Task: estimate the r²SCAN result for zinc-blende indium monoantimonide (remark: doubtful: it includes the strain energy of another functional's geometry).
Answer: formation energy from the elements -0.24 eV per atom
In the lab, InSb (F-43m) shows a formation enthalpy of -30.5 kJ/mol, or -0.158 eV/atom.

Task: estimate the SevenNet-0 (machine-learned potential) result for lithium osmate (space group R-3c).
Answer: formation energy from the elements -1.34 eV per atom

Q: What does GGA-PBEsol give for Li4AlTaO6 (space group Amm2)?
A: The formation energy from the elements is -2.54 eV per atom.

Task: estimate the DFT-LDA result for Hf1 Nb1 Si8 W4 Zr2 (space group Pm) (remark: doubtful: it includes the strain energy of another functional's geometry).
Answer: formation energy from the elements -0.42 eV per atom

Task: estimate the PET-MAD-S 1.6 (machine-learned potential) result for a freestanding sheet of Bi1 Sb1 Se1 Te2.
Answer: formation energy from the elements -0.27 eV per atom

Task: estimate the GGA-PBE result for YBiGa2O6 (yttrium bismuth gallium oxide) (space group R3).
Answer: formation energy from the elements -2.01 eV per atom

Task: estimate the GGA-PBEsol result for CaHfTe3 (calcium hafnium telluride) (space group Pnma).
Answer: formation energy from the elements -1.07 eV per atom

Q: What does GGA-PBEsol give for ScInO3 (space group R3c)?
A: The formation energy from the elements is -2.62 eV per atom.

Task: estimate the SevenNet-0 (machine-learned potential) result for tribarium silicate (space group I4/mcm).
Answer: formation energy from the elements -2.92 eV per atom

Task: estimate the r²SCAN result for Ta2TiVSe8 (tantalum titanium vanadium selenide) (space group C2/m) (remark: doubtful: it includes the strain energy of another functional's geometry).
Answer: formation energy from the elements -0.86 eV per atom

Task: estimate the rSCAN result for hafnium(IV) silicate (space group P21/c) (remark: doubtful: it includes the strain energy of another functional's geometry).
Answer: formation energy from the elements -3.16 eV per atom
Measurements on HfSiO4 (hafnon (zircon structure), I41/amd) find a formation enthalpy of -2050.6 kJ/mol (298 K, drop solution calorimetry).

Task: estimate the SevenNet-0+D3(BJ) (machine-learned potential) result for Cl6 Cs2 Ge1 Pb1 (space group Fm-3m).
Answer: formation energy from the elements -1.60 eV per atom

Q: What does rev-vdW-DF2 give for beta-trisilicon tetranitride (space group P63/m) (remark: doubtful: it includes the strain energy of another functional's geometry)?
A: The formation energy from the elements is -1.23 eV per atom.
Measurements on it find a formation enthalpy of -828 kJ/mol (powder, 298.15 K, fluorine combustion calorimetry).

Task: estimate the GGA-PBE result for PbSnTe2 (lead tin telluride) (space group P4/mmm).
Answer: formation energy from the elements -0.34 eV per atom

Q: What does SevenNet-0 (machine-learned potential) give for ferroelectric lithium metatantalate?
A: The formation energy from the elements is -2.75 eV per atom.
In the lab, it shows a formation enthalpy of -1416 kJ/mol (rhombohedral, powder, 298 K, oxide melt solution calorimetry with thermochemical cycle).

Task: estimate the PET-MAD-S 1.6 (machine-learned potential) result for ordered In0.5Ga0.5N (space group Cm).
Answer: formation energy from the elements -0.34 eV per atom